Q: What does DFT-PBEsol give for Hf4Pd2Ag3Au3 (I4mm)?
A: The density of states N(E) averaged over approximately EF ± 0.4 eV is 0.376 states/eV per atom and the ΔE_mix vs. P4mm Hf2PdAu3 and P4mm Hf2PdAg3 is -3.443 meV atom⁻¹.

Task: estimate the HISS result for the (010) surface of BaPtZn3 (Cmc21) (18.0 Å film) (remark: doubtful: the cells may differ in a second way, such as a distortion that only some of them made, so their differences needn't come from the stated change).
Answer: work function φ 2.80 eV

Task: estimate the HSE06+D3(BJ) result for a sheet of HfTa2TiSe8 (Cm) (1 layer) (remark: doubtful: it includes the strain energy of another functional's geometry).
Answer: ΔHf -0.94 eV/atom

Q: What does DD-r2SCANH give for a Br substitutional on O (site 2 of 2) in Sc3AlO6 (R-3) (1 out of 24)?
A: The theoretical largest eigenvalue gap in the neighborhood of the Fermi level is 4.678 eV, the theoretical gap between the highest occupied and lowest unoccupied levels is 2.172 eV, the total magnetization of the cell is 1 μB and the maximum site-projected spin moment is 0.243 μB.

Q: What does vdW-DF give for YGaN2 (P3_121) (remark: doubtful: it includes the strain energy of another functional's geometry)?
A: The ΔHf is -1.11 eV/atom.

Task: estimate the r2SCAN+SOC result for the (110) surface of RuPdAs (F-43m) (8.1 Å film).
Answer: theoretical energy gap 0.00 eV

Q: What does DFT (LDA) give for UCoP2 (100) (P4/nmm) (5.5 Å thin film) (remark: doubtful: it includes the strain energy of another functional's geometry)?
A: The surface energy is 2.02 J/m².

Experiment gives Ba2ZnBi2 (Ibam) a volume of 36.96 Å³/atom (200 K, diffraction).
Task: estimate the DFT-HSE06 result for Ba2ZnBi2 (Ibam).
Answer: atomic volume 38.0 A^3/atom

Task: estimate the DFT-PBEsol result for Ti5GaSb2 (I4/mcm).
Answer: density of states N(E) averaged over approximately EF ± 0.4 eV 0.905 states/eV per atom

In the lab, undoped CuInS2 (chalcopyrite, I-42d) shows a band gap of 1.55 eV (direct).
Q: What does HISS give for a Sb substitutional on In in chalcopyrite CuInS2 (I-42d) (1 out of 8)?
A: The theoretical largest eigenvalue gap in the neighborhood of the Fermi level is 1.343 eV and the theoretical gap between the highest occupied and lowest unoccupied levels is 1.343 eV.

Task: estimate the HISS result for Y substituting for Hf in HfCuGe2 (P4/nmm) (1 in 8).
Answer: density of states N(E) averaged over approximately EF ± 0.4 eV 0.302 states/eV per atom

Q: What does HISS give for the (110) surface of MgCoZn12 (C2/m) (11.7 Å film) (remark: doubtful: it includes the strain energy of another functional's geometry)?
A: The surface energy is 1.17 J/m².